With r²SCAN+D3(BJ), we obtain for ZrSc2Pt3Hg3 (Amm2, #38) a formation enthalpy of -0.76 eV per atom.
With DFT (PBEsol), we obtain for Mg5Zn (Amm2) (+1% biaxial strain in the (100) plane) a near-Fermi-level density of states (DOS, window half-width ≈ 0.2 eV) of 0.352 states/eV per atom, a total energy per atom referenced to zero strain of 1.170 meV/atom and an average in-plane stress (tensile positive) of 0.898 GPa.
Calculations on Ba3Sc4O9 (R3) (on the lattice of Sr3Sc4O9) with DFT (PBEsol) (remark: doubtful) yield an electron effective mass of 0.69 m0.
With DFT (PBEsol), we obtain for MoPt5Cu4 (P4/mmm) a near-Fermi-level density of states (DOS, window half-width ≈ 0.2 eV) of 0.778 states/eV per atom.
With MS2, we obtain for Li2SiSO6 (R3, #146) a directional harmonic mean hole mass ⟨1/mh*⟩⁻¹ of 3.384 m0.
Calculations on Y6As2SbBi3 (C2/m) with PET-MAD-S 1.6 (machine-learned potential) (remark: without LO-TO splitting) yield a top zone-centre optical mode of 174 1/cm.
Calculations on layered perovskite Sr2RuO4 with DFT-LDA yield a volume per atom of 13.0 Å³ per atom. As measured, Sr2RuO4 (I4/mmm) has a volume of 13.63 Å³/atom (295 K, diffraction).
With WC, we obtain for Fe2NiZnN (P4/mmm, #123) a net magnetization of 0.82 Bohr magnetons per atom.
Calculations on TiRuSi (Pnma, #62) (ε_[010] = -2%, uniaxial) with HSE06 hybrid DFT (remark: doubtful: the average over energy may be far from the value at the Fermi level itself, and can even change the other way) yield a near-Fermi-level density of states (DOS, window half-width ≈ 0.4 eV) of 0.176 states/eV per atom.
Calculations on LuNbN2 (P6_3/mmc, #194) with HSE06 hybrid DFT yield a calculated band gap of 0.67 eV.
Calculations on CdHg2Zn2Se5 (R3m) with Stillinger-Weber (force field) yield a minimum optical phonon frequency ω_min at the Γ point (imaginary modes negative) of 30.65 1/cm.
Calculations on Zr3InN (Pm-3m) with PET-OMat-S (machine-learned potential) yield a volume per atom of 18.4 Å³ per atom.